Calculations on Ge₄SSe₂Te (space group Pm, no. 6) with optB88-vdW (remark: doubtful) yield a CBM effective mass of 0.24 m₀.
Calculations on rocksalt VC (space group Fm3̄m, no. 225) with r2SCAN meta-GGA yield a N(E) within ~0.2 eV of EF of 0.540 states/eV per atom, an average band velocity magnitude at EF of 4.868 10⁵ m/s, a Hill-averaged shear modulus GH of 230.3 GPa, a VRH-averaged elastic modulus E of 558.7 GPa, a C11 of 670.1 GPa and a C12 of 151.7 GPa. Measurements on it find a shear modulus of 163 GPa (polycrystal, 298 K) and a Young's modulus of 422 GPa.
Calculations on Li3CrFe2O6 (space group C2/m) with PBE+U yield an a of 12.98 Å, a b-axis length of 2.973 Å, a cell length c of 5.958 Å and a conventional unit-cell parameter β of 103.5 deg.
With r2SCAN meta-GGA, we obtain for Pt (space group Fm3̄m, no. 225) an average volume per atom of 15.3 Å^3/atom. Measurements on Pt (Fm-3m) find a volume of 15.09 Å³/atom (diffraction).
Calculations on Sr₂CaTa₃O₉ (space group P4/mmm, no. 123) with MACE-MPA-0 (machine-learned potential) yield an average volume per atom of 13.3 Å^3/atom.
With GGA-PBEsol, we obtain for ZrSiC₂ (space group P6₃mc, no. 186) an average volume per atom of 13.2 Å^3/atom.
Calculations on hcp Al (space group P6₃/mmc, no. 194) with rSCAN yield a N(E) within ~0.2 eV of EF of 0.384 states/eV per atom and an average band velocity magnitude at EF of 15.34 10⁵ m/s.
With GGA-PBEsol, we obtain for HfWO₅ (space group Amm2, no. 38) a N(E) within ~0.2 eV of EF of 0.089 states/eV per atom.
Calculations on SiC (space group P6₃/mmc, no. 194) with GGA-PBEsol yield a formation energy from the elements of 0.43 eV per atom. Measurements on SiC (3C, F-43m) find a formation enthalpy of -66.9 kJ/mol, or -0.347 eV/atom (300 K).
With HSE06@PBE, we obtain for wurtzite ZnTe (space group P63mc) a theoretical energy gap of 1.94 eV. Experiment gives ZnTe (P63mc) a band gap of 2.3 eV (nanostructure, micro-photoluminescence of single nanowires at room temperature).
With GGA-PBE, we obtain for Pb2ZrTiO6 (space group Imm2) a CBM effective mass of 0.94 m₀.
Calculations on SiGe₇ (space group P3m1, no. 156) ([0001] axis strained by -4.5%, remaining dimensions unchanged) with PBE0 (remark: doubtful: the step to a band edge, which was taken from another method's bands, may not hold here) yield a theoretical energy gap of 0.44 eV.
Calculations on zincblende InP (-2% [110] uniaxial strain) with GW (G0W0 from LDA) yield a theoretical energy gap of 0.95 eV. Measurements on unstrained InP (zinc blende, F-43m) find a band gap of 1.34 eV (300 K).
Calculations on epsilon-TiH2 (space group I4/mmm) (+1% biaxial strain in the (110) plane, other dimensions held) with revPBE yield a lowest zone-center optical phonon frequency (negative if imaginary) of 1052 cm-1.
With GGA-PBEsol, we obtain for YAlO₃ (space group Imma, no. 74) (-0.75% [001] uniaxial strain) an a of 5.200 Å, a b-axis length of 7.431 Å, a cell length c of 5.198 Å, a mass per unit volume of 5.419 g/cm^3, an average distance from each atom to its closest neighbor of 1.950 Å and a shortest Y–neighbor distance in the first coordination shell of 2.210 Å. In the lab, YAlO3 (orthorhombic, Pnma) shows a density of 5.35 g/cm³ (single crystal, undoped).
Calculations on demicheleite-(Br) (BiSBr) (-4.5% (100) biaxial strain) with PET-OMAD-S+D3(BJ) (machine-learned potential) yield an average volume per atom of 23.6 Å^3/atom. Experiment gives unstrained BiSBr (Pnma) a volume of 26.00 Å³/atom (diffraction).
With GGA-PBEsol, we obtain for SnSi₂ (space group I4̄m2, no. 119) (-1.6% (110) biaxial strain) (remark: without LO-TO splitting) a top zone-centre optical mode of 441 cm-1.
Calculations on GeSc₂Se₂Te₂ (space group Imm2, no. 44) with PET-OMAD-S (machine-learned potential) yield a lowest zone-center optical phonon frequency (negative if imaginary) of -82.10 cm-1.
Calculations on ZrCoSb (space group F-43m) (on the lattice of ZrCoBi) with PET-OMat-S (machine-learned potential) (remark: without LO-TO splitting) yield a top zone-centre optical mode of 203 cm-1.
Calculations on α-Zr (space group P6₃/mmc, no. 194) (+2% [112̄0] uniaxial strain) with PET-OMat-S (machine-learned potential) yield a lowest zone-center optical phonon frequency (negative if imaginary) of 55.74 cm-1.
With GGA-PBE, we obtain for HfZrGeSiO8 (space group I-4) an average volume per atom of 10.3 Å^3/atom.
With mBJ, we obtain for Sn₄Ge₄SeTe₇ (space group Cm, no. 8) (remark: doubtful) a CBM effective mass of 0.25 m₀.
Calculations on WMoSe₄ (space group Pmma, no. 51) (+3% (100) biaxial strain) with GFN1-xTB (tight binding) yield an energy difference ΔE with respect to the unstrained lattice of 18.29 meV atom⁻¹ and a mean in-plane stress σ∥ (positive = tensile) of 4.794 GPa.
Calculations on Ti₄IrCu₃ (space group P4/mmm, no. 123) with r2SCAN meta-GGA yield a N(E) within ~0.2 eV of EF of 1.118 states/eV per atom.
With revPBE, we obtain for Pb₂ZrSnO₆ (space group R3m, no. 160) a CBM effective mass of 0.37 m₀.
With GGA-PBEsol, we obtain for CoPtPdZn (space group Pmm2, no. 25) (-2% (100) biaxial strain) a theoretical energy gap of 0.00 eV.
With GGA-PBEsol, we obtain for SiO₂ (space group P6₂22, no. 180) an a of 5.107 Å, a cell length c of 5.588 Å, a mass per unit volume of 2.372 g/cm^3, an average distance from each atom to its closest neighbor of 1.625 Å and a shortest distance between silicon and a neighbouring atom of 1.625 Å. Experiment gives it a = 4.999, c = 5.457 Å (high quartz, high-temperature form) and a density of 2.53 g/cm³ (β-quartz, high-temperature phase).
Calculations on Ga₂SeS (space group P6₃mc, no. 186) with r²SCAN+D3(BJ) yield a CBM effective mass of 0.47 m₀.
Calculations on SnPF (space group P6̄m2, no. 187) with WC yield a N(E) within ~0.2 eV of EF of 0.357 states/eV per atom and an average band velocity magnitude at EF of 7.355 10⁵ m/s.
With MACE-MPA-0 (machine-learned potential), we obtain for rhombohedral AgBiSe₂ (space group R3̄m, no. 166) (+3% [0001] uniaxial strain) an energy difference ΔE with respect to the unstrained lattice of 2.983 meV atom⁻¹ and a stress along the uniaxial loading direction (positive for tension) of 1.287 GPa.
Calculations on Al2PAs (space group Pm) (-0.8% uniaxial strain along [010]) with GGA-PBE yield a distance from As to its farthest first-shell neighbor of 2.479 Å and an average strain perpendicular to the loading direction of 0.195 %.
With SevenNet-l3i5+D3(BJ) (machine-learned potential), we obtain for a freestanding sheet of Hf₃Se₅S (strained +0.8% along both in-plane axes) an energy difference ΔE with respect to the unstrained lattice of 1.243 meV atom⁻¹ and an average in-plane stress (tensile positive) of 0.619 N/m.